DFT results

formula, space group, case, method, remark, result, experiment
fcc Fe, Fm-3m, -, DFT (PBE), not the ground state, C12 142.8 GPa; C44 178.9 GPa; largest single-site spin moment (m_max) 1.105 Bohr magnetons, "C12 = 122 GPa (fcc, 1428 K), C44 = 77 GPa (fcc, 1428 K), ordered moment = 0.7 μB (γ, for Fe, neutron diffraction)"
full-Heusler AlCo₂Fe, -, -, DFT (PBE), -, net spin moment 1.2 μB per atom, "saturation moment per atom = 1.32 μB (L2_1, 4 K)"
wurtzite InN, P63mc, -, RPBE, -, V/N 17 A^3/atom, volume = 15.39 Å³/atom (diffraction)
quartz-type germanium dioxide, -, -, CHGNet 0.3.0 (machine-learned potential), -, V/N 14 A^3/atom, volume = 13.53 Å³/atom (diffraction)
orthorhombic O₄TeZn, "Pnma, No. 62", -, DFT (PBE), -, frequency of the lowest Γ-point optical mode (negative values denote imaginary frequencies) 15.74 cm⁻¹, -
triclinic CuMn₂O₈Ta₂, "P1̄, No. 2", -, DFT (r2SCAN), -, net spin moment 0.0 μB per atom, -
WPdSi, Pnma, +2% biaxial strain in the (001) plane, RPBE, -, density of states within about 0.4 eV of the Fermi energy 0.497 states/eV per atom, -
anhydrite II (calcium sulfate), -, -0.5% biaxial strain in the (100) plane, DFT (PBEsol), -, lattice parameter a 7.007 angstrom; b 6.152 angstrom; cell length c 6.968 angstrom; calculated density 3.010 g/cm^3; average nearest-neighbor distance 1.624 angstrom; shortest Ca–neighbor distance in the first coordination shell 2.325 angstrom, "CaSO4 (Cmcm): a = 6.993, b = 6.242, c = 7.001 Å (diffraction, on the paper's own axes); unstrained CaSO4 (Cmcm): density = 2.96 g/cm³ (anhydrous)"
tetragonal O₄TiV, "I4̄m2, No. 119", -, MACE-MPA-0 (machine-learned potential), -, C11 193.1 GPa; C12 224.1 GPa; C13 133.6 GPa; C33 183.7 GPa; C44 10.32 GPa, -
Zn3S2Se, Cm, -2.4% uniaxial strain along [100], DFT (r2SCAN), -, calculated Eg 2.4 eV, -
Cs5KFe2O5, Cm, -, PBE+U, -, largest single-site spin moment (m_max) 3.660 Bohr magnetons, -
orthorhombic BaCaO₆Ti₂, "Imm2, No. 44", -2% biaxial strain in the (001) plane, DFT (PBEsol), doubtful, directionally averaged hole effective mass (harmonic mean) 1.538 m0, -
rhombohedral AlIn₂N₅Sc₂, "R3m, No. 160", -, PET-OMAD-S (machine-learned potential), -, V/N 11 A^3/atom, -
wurtzite SiGe, P63mc, +1.2% uniaxial strain along [11-20], DFT (LDA), -, frequency of the lowest Γ-point optical mode (negative values denote imaginary frequencies) 71.42 cm⁻¹, -
molybdomenite (lead selenite), -, -, rVV10, -, shortest Se–neighbor distance in the first coordination shell 1.728 angstrom; longest Se–X distance (X = first-shell neighbor) 1.752 angstrom, -
tetragonal Ca₂O₆SiTi, "P4/mmm, No. 123", +1% uniaxial strain along [110], rigid-ion Morse (force field), -, "E_strain 0.930 meV/atom; σ (uniaxial, tension positive) 2.819 GPa", -